Computed values

ordered W0.5Mo0.5O3 (space group #74) by HSE06@PBE => calculated smallest direct gap 1.838 eV
thortveitite-type In2Si2O7, fixed In2Ge2O7 cell by HSE06@PBE => calculated smallest direct gap 3.950 eV
ordered GaTe0.25Se0.75 (space group #156), -2% (0001) biaxial strain by GW (G₀W₀@PBE) => calculated smallest direct gap 1.559 eV
Ge2SbAsTe5 (space group #156), +0.75% (0001) biaxial strain by LDA+SOC (remark: doubtful: the gap is so narrow that the bands may be crossed or inverted) => calculated smallest direct gap 0.031 eV
alpha-V2O5, +1% (100) biaxial strain by PBE => calculated smallest direct gap 2.178 eV; vs experiment: unstrained V2O5 (Pmmn): smallest direct gap = 2.3 eV (powder, diffuse reflectance)
CsAgCl2 (space group P-3m1) by HSE06@PBE => calculated smallest direct gap 4.195 eV
SnGeSTe (space group #160), applied [1-100]–[0001] shear of +3.38% by optB88-vdW => calculated smallest direct gap 0.366 eV
rhombohedral TiBaO3, +1.6% (0001) biaxial strain by GLLB-SC => calculated smallest direct gap 5.096 eV; vs experiment: unstrained TiBaO3 (tetragonal, P4mm): smallest direct gap = 3.13 eV (single crystal, 298 K, from k^2 extrapolation, optical absorption edge)